Calculated properties

Experimentally, Mg2Sr (P63/mmc) has a volume of 31.40 Å³/atom (diffraction).
Q: What does GGA-PBE give for C14 Mg2Sr?
A: The volume is 31.4 Å³/atom.

Q: What does PBE+D3(BJ) give for ordered In0.5Ga0.5S (R3m)?
A: The volume is 23.7 Å³/atom.

Task: estimate the DFT-LDA result for ordered Sn0.5Ge0.5O2 (Cmmm).
Answer: volume 10.4 Å³/atom

As measured, Ag3Sb (Pmm2) has a volume of 18.69 Å³/atom (diffraction).
Task: estimate the DFT-LDA result for Ag3Sb (Pmm2).
Answer: volume 18.2 Å³/atom

Q: What does r²SCAN give for PdNiGeSi (Pmc21)?
A: The volume is 14.0 Å³/atom.

Task: estimate the GGA-PBEsol result for Cs3La2LuS6 (C2/m).
Answer: volume 29.9 Å³/atom

Q: What does DFT-LDA give for VMoN2 (P-3m1)?
A: The volume is 9.0 Å³/atom.

Q: What does PET-OMat-S (machine-learned potential) give for TiMoN2 (P-6)?
A: The volume is 10.6 Å³/atom.

Measurements on Al2O3 (R-3c) find a volume of 8.48 Å³/atom (diffraction).
Task: estimate the GGA-PBEsol result for Al2O3 (R-3).
Answer: volume 9.0 Å³/atom

Experimentally, Na (Im-3m) has a volume of 39.49 Å³/atom (293 K, diffraction).
Task: estimate the GGA-PBE result for body-centered cubic Na.
Answer: volume 36.5 Å³/atom

Task: estimate the GGA-PBEsol result for Zr2CaBaO6 (P4/mmm).
Answer: volume 14.2 Å³/atom

Task: estimate the r²SCAN result for Hg2CdZn3S6 (P1).
Answer: volume 22.5 Å³/atom

When SiO2 (P43212) is measured, the volume is 14.40 Å³/atom (338 K, diffraction).
Q: What does non-SCC DFTB (tight binding) give for α-cristobalite SiO2 (P43212)?
A: The volume is 13.5 Å³/atom.

Task: estimate the DFT-LDA result for In2Ga4P2SbAs3 (P1).
Answer: volume 23.9 Å³/atom

Q: What does PET-MAD-S 1.6 (machine-learned potential) give for Sn2Zn3MgSi2N8 (C2)?
A: The volume is 11.9 Å³/atom.

Q: What does PET-OMAD-S (machine-learned potential) give for PbMg (C2/m)?
A: The volume is 25.3 Å³/atom.

Task: estimate the GGA-PBEsol result for Al5PSb3As (Cm).
Answer: volume 26.0 Å³/atom

In the lab, Co2P (Pnma) shows a volume of 10.92 Å³/atom (diffraction).
Q: What does PET-OMat-S (machine-learned potential) give for Co2P (Pnma)?
A: The volume is 10.7 Å³/atom.

Q: What does r²SCAN give for Cu5Ni2 (C2/m)?
A: The volume is 11.1 Å³/atom.

Q: What does GGA-PBEsol give for Zn2Hg4S3Te3 (Pm)?
A: The volume is 27.5 Å³/atom.

Task: estimate the GGA-PBEsol result for ScAl2In3N6 (Cm).
Answer: volume 13.5 Å³/atom

Task: estimate the SevenNet-0 (machine-learned potential) result for GaAlO3 (R3c).
Answer: volume 9.4 Å³/atom

Task: estimate the PET-MAD-S 1.6 (machine-learned potential) result for Pb3C2Ge (P3m1).
Answer: volume 23.0 Å³/atom

Q: What does GGA-PBEsol give for Zn6Te4SSe (P-4m2)?
A: The volume is 25.4 Å³/atom.